First-principles data

Sb4SSeTe4 (Pm); LAK (remark: doubtful); hole mass (harmonic mean over directions) 0.248 m_e
silver gold selenide (Ag3AuSe2) (R-3c); MACE-MPA-0 (machine-learned potential); volume 22.7 Å³/atom; vs experimental value: Ag3AuSe2 (I4132): volume = 20.52 Å³/atom (diffraction)
chalcopyrite copper gallium telluride, +0.75% uniaxial deformation along [001]; DFT-PBEsol; energy relative to the unstrained cell 0.223 meV/atom; uniaxial stress, positive in tension 0.359 GPa
intermetallic TaMoPt2Al4 (Pmmm); vdW-DF2; density of states within about 0.2 eV of the Fermi level 0.604 states/eV per atom
intermetallic TiCuAg (I4mm); DFT-PBEsol; net moment 0.11 μB/atom
InAl2P2N (Imm2); DFT-PBEsol (remark: doubtful); mean electronic relative permittivity 8.963; long-wavelength refractive index (mean over directions) 2.994
Ca2Zn4S5Se (P3m1); DFT-PBEsol; volume 23.0 Å³/atom
Mg3CdTeS3 (R3m), +1% uniaxial deformation along [11-20]; DFT-r2SCAN; mean transverse strain -0.344 %
intermetallic WCo (P4/mmm); DFT (LDA); volume 12.4 Å³/atom
titanium bismuth sulfide (TiBiS2) (P-6m2); DFT-PBEsol; density of states within about 0.2 eV of the Fermi level 0.657 states/eV per atom; mean Fermi velocity 4.369 10⁵ m/s; spin polarisation near the Fermi level -3.73 %; largest spin moment on one atom 0.247 μB
Si3C (P3m1); DFT-r2SCAN; density of states within about 0.4 eV of the Fermi level 0.155 states/eV per atom
intermetallic W5Cr (P4/mmm), using the V5Cr cell parameters; DFT-PBEsol; lowest optical phonon at the zone centre (negative if imaginary) 110.9 cm⁻¹
intermetallic LaAgGa2 (R-3m); DFT-r2SCAN; density of states within about 0.2 eV of the Fermi level 0.413 states/eV per atom; mean Fermi velocity 6.047 10⁵ m/s; Drude plasma energy (mean over directions) 4.372 eV; Drude plasma energy (in the basal plane) 4.660 eV; Drude plasma energy (along c) 3.730 eV; resistivity times mean free path, ρλ (mean over directions) 16.60 10⁻¹⁶ Ω m²
InGa3PAs3 (P3m1); DFT (LDA); computed band gap 0.00 eV
copper silver chloride (Cu3AgCl4) (I-42m); DFT-HSE06; lowest optical phonon at the zone centre (negative if imaginary) 35.46 cm⁻¹
O1-NiO2 (P-3m1); PET-MAD-S 1.6+D3(BJ) (machine-learned potential); lowest optical phonon at the zone centre (negative if imaginary) 527.9 cm⁻¹